C2H6NaO3PSe (P21/c): calculated and measured properties

Volume: calculated: r2SCAN+rVV10 11.2 Å³/atom | lab: 12.17 Å³/atom (233 K, diffraction)